compound; space group; system; functional; remark; result; measured
K2PdC2; P-3m1, no. 164; -; DFT (PBEsol); without LO-TO splitting; highest Γ-point phonon frequency 1828 cm-1; highest zone-centre phonon 1850 cm⁻¹ (powder, Raman)
LaI2; Fm-3m, no. 225; -; DFT (PBEsol); -; "density of states within about 0.2 eV of the Fermi energy 1.810 states/eV per atom; mean Fermi velocity ⟨v_F⟩ 1.567 10⁵ m/s; free-carrier plasma energy averaged over all directions 2.290 eV; orientationally averaged ρλ figure of merit 14.72 10⁻¹⁶ Ω m²"; -
ZrMoSi2; R-3m, no. 166; -; DFT (PBEsol); -; "density of states within about 0.2 eV of the Fermi energy 0.633 states/eV per atom; mean Fermi velocity ⟨v_F⟩ 3.489 10⁵ m/s; polycrystalline shear modulus in the Voigt-Reuss-Hill approximation 43.33 GPa; Hill Young's modulus E_H 118.6 GPa; elastic stiffness constant C11 219.1 GPa; elastic stiffness constant C12 101.9 GPa"; -
tetragonal Pt2Si; -; -1.5% equibiaxial strain in (001); DFT (PBEsol); -; (001) out-of-plane strain 1.775 %; -
alpha-Ta; -; -; PBE+SOC; -; "density of states within about 0.2 eV of the Fermi energy 1.355 states/eV per atom; mean Fermi velocity ⟨v_F⟩ 5.955 10⁵ m/s"; -
CaNi2Si2; I4/mmm, no. 139; -; DFT (PBEsol); -; out-of-plane (c-axis) ρλ product 11.17 10⁻¹⁶ Ω m²; -
RuNbN2; P-3m1, no. 164; -; DFT (PBEsol); -; "mass density 8.927 g/cm3; mean nearest-neighbour (NN) spacing 2.105 Å; lattice parameter a 3.027 Å; c-axis lattice parameter 10.41 Å; average distance from the Ru site to its 6 nearest neighbors 2.196 Å"; -
GaAl2P2As; P3m1, no. 156; +1% equibiaxial strain in (0001); DFT (PBEsol); -; "lowest ω_opt(Γ) (< 0 if imaginary) 67.79 cm-1; direction-averaged lattice contribution to the thermal conductivity at 300 K 36.91 W/(m K); 300 K lattice thermal conductivity (LTC) transverse to the c axis 41.34 W/(m K); κ_L,c(300 K) 28.05 W/(m K); lattice thermal conductivity (κ_xx + κ_yy + κ_zz)/3 at 300 K with one isotope per element 37.39 W/(m K)"; -